Simulation summary

ordered W0.5Mo0.5O3 [Amm2], ultrathin sheet, 1 layer / rev-vdW-DF2 (remark: doubtful) / electron affinity (EA): 8.84 eV
TiNbRu2 [Fm-3m], neutral Nb vacancy, 32-atom cell, from the pure elements / r²SCAN (remark: doubtful: it includes the strain energy of another functional's geometry) / defect formation enthalpy ΔH_f: 0.74 eV
ordered Sn0.5Si1.5GeC [R3m] / PBE / mean density of states in a window of roughly ±0.4 eV centred on E_F: 0.110 states/eV per atom
ordered Zr0.5Ti0.5NCl [P2/m], ultrathin sheet, 1 layer / PBE+D3(BJ) / theoretical direct band gap: 1.660 eV
Al2CaSi2 [P-3m1], (11-20) face, 6.2 Å film / r²SCAN / mean density of states in a window of roughly ±0.2 eV centred on E_F: 0.184 states/eV per atom
tungstenite (tungsten disulfide) [P63/mmc], ultrathin sheet, 4 layers / PBE0@PBE / theoretical band-gap energy: 2.30 eV [expt.: WS2 (monolayer, P63/mmc): band gap = 2.41 eV (monolayer, 20 K, reflectance contrast spectroscopy)]
ordered W0.5Mo0.5Se0.25Te1.75 [Pm], neutral Te-site vacancy (site 5 of 7), 24-atom cell / r2SCAN+rVV10 / mean density of states in a window of roughly ±0.4 eV centred on E_F: 0.336 states/eV per atom
HfSSe [P3m1] / PBE / theoretical largest energy gap near the Fermi level: 0.725 eV / theoretical energy gap between occupied and unoccupied states: 0.725 eV